compound; symmetry; system; functional; remark; result; experiment
Ba2 Hf1 O4; #139; at a pressure of 12 GPa; MACE-MPA-0 (machine-learned potential); -; lowest Γ-point phonon frequency excluding acoustic modes (imaginary reported as negative) 100.6 cm⁻¹; -
Mo3 S8 Ta1; #187; under biaxial strain of +1.5% in the (0001) plane; PBE+D3(BJ); -; calculated bandgap 0.00 eV; -
O4 Si1 Ti1; #65; -; SevenNet-l3i5+D3(BJ) (machine-learned potential); without LO-TO splitting; highest Γ-point phonon frequency 816 cm⁻¹; -
fluorite PrO2; #225; -; PET-OMat-S (machine-learned potential); without LO-TO splitting; highest Γ-point phonon frequency 376 cm⁻¹; -
B1 PbSe; -; +1.6% biaxial strain parallel to (001), zero out-of-plane strain; DFT (PBE); -; lowest Γ-point phonon frequency excluding acoustic modes (imaginary reported as negative) -30.12 cm⁻¹; -
Sr2HfSnO6; Fm-3m; at 2 GPa; optB88-vdW; -; hole effective mass mh* harmonically averaged over directions 1.214 m0; -
R-Nb2O5; C2/m; -; PBE+D2; doubtful: it includes the strain energy of another functional's geometry; relative energy vs. the C2/c polymorph 40.47 meV/atom; -
InAlN2; Cm; -; MACE-MPA-0+D3(BJ) (machine-learned potential); -; volume per atom 12.8 Å3/atom; -
Cu2 P1 S2 Y1; #139; -; DFT (PBE); -; volume per atom 20.9 Å3/atom; -
Ba2 Hf1 O6 Pb1; #123; under biaxial strain of +1% in the (001) plane; DFT (PBE); doubtful: the gap is so narrow that the bands may be inverted; hole effective mass mh* harmonically averaged over directions 1.591 m0; -
Ga1 S1; -; sheet, in-plane uniaxial ε = +0.5%, ⊥ shortest lattice translation; RPBE; without LO-TO splitting; highest Γ-point phonon frequency 346 cm⁻¹; -
ilmenite CdSnO3; -; -; DFT (PBEsol); -; volume per atom 12.9 Å3/atom; -
Cu1 In1 S1 Se1; #24; under biaxial strain of -4.5% in the (001) plane; MS2; doubtful: the gap is so narrow that the bands may be crossed or inverted; calculated minimum direct band gap 0.069 eV; unstrained Cu1 In1 S1 Se1 (alloy, I-42d): band gap = 1.2 eV
delafossite CuInO2; #166; under biaxial strain of +0.5% in the (10-10) plane; PET-OMat-S (machine-learned potential); -; lowest Γ-point phonon frequency excluding acoustic modes (imaginary reported as negative) 123.2 cm⁻¹; -
Al1 As2 B1; #156; -; WC; doubtful: it includes the strain energy of another functional's geometry; ΔHf 0.00 eV/atom; -
Ba3 Fe1 Ni1 O6; #167; -; PBE+U; -; ΔHf -2.27 eV/atom; -
Ag1 Au2; #63; constrained to the PdAu2 lattice; revTPSS; -; density of electronic states g(E) within roughly 0.2 eV on either side of the Fermi level 0.288 states/eV per atom; -
CuPt-ordered InGaSb2; R3m; -1.5% biaxial strain in the (0001) plane; DFT (PBE); -; volume per atom 32.5 Å3/atom; -
Br6 Pb1 Ti1; -; sheet, εxx = +3.2%, other strain components zero, x ∥ shortest lattice vector; DFT-LDA; -; conduction-band effective mass 2.75 m0; -
Ni1 Ru1 Si2; #123; -; PET-OMat-S (machine-learned potential); -; ΔHf -0.43 eV/atom; -
Na3Cr4Co5O16; P1; -; PBE+U; -; "unit-cell parameter a 5.931 Å; unit-cell parameter b 5.951 Å; lattice constant c 8.539 Å"; -
Hg6 S5 Se1; #156; -; MACE-MPA-0 (machine-learned potential); -; ΔHf -0.15 eV/atom; -
B27-TiB; -; -; PET-OMat-S (machine-learned potential); -; volume per atom 10.7 Å3/atom; volume = 10.67 Å³/atom (diffraction)
Ge1 Si3; #10; ε = +1% along [100], all other strain components zero; DFT (PBE); without LO-TO splitting; highest Γ-point phonon frequency 482 cm⁻¹; Si0.75Ge0.25 (diamond-type random alloy, Fd-3m): highest zone-centre phonon = 502 cm⁻¹ (film, 300 K, Raman scattering)
Co2 Ir1; #15; under biaxial strain of -1.5% in the (001) plane; DFT (PBE); -; "spin polarization near the Fermi level 3.17 %; maximum site-projected spin moment 1.472 μB; mean in-plane stress (negative in compression) -7.473 GPa"; -
Ge1 N8 Si5; #6; uniaxial [100] strain of +3%; PET-MAD-S 1.6 (machine-learned potential); -; volume per atom 10.8 Å3/atom; -
Be2 Cl1 Ga1 N2; #187; constrained to the Be2LuN2Cl lattice; DFT (PBE); without LO-TO splitting; highest Γ-point phonon frequency 686 cm⁻¹; -
Ag1 Rb2 S4 Ta1; #70; constrained to the Cs2AgTaS4 lattice; DFT (r2SCAN); -; hole effective mass mh* harmonically averaged over directions 1.762 m0; -
C1 O4 Si1; #187; -; SevenNet-0+D3(BJ) (machine-learned potential); -; lowest Γ-point phonon frequency excluding acoustic modes (imaginary reported as negative) -233.5 cm⁻¹; -
Hf1 O3 Pb1; #87; -; DFT (PBEsol); -; "unit-cell parameter a 12.98 Å; lattice constant c 3.934 Å; mass density 8.687 g cm⁻³; ⟨dNN⟩ 2.013 Å; minimum first-shell coordination distance d_min of O 1.915 Å; longest O bond length in the first coordination shell 2.052 Å"; -
Mo; #229; -; DFT (PBE); -; volume per atom 15.8 Å3/atom; volume = 15.57 Å³/atom (diffraction)
As2 Mo1; #205; -; DFT (PBEsol); -; ΔHf 0.38 eV/atom; -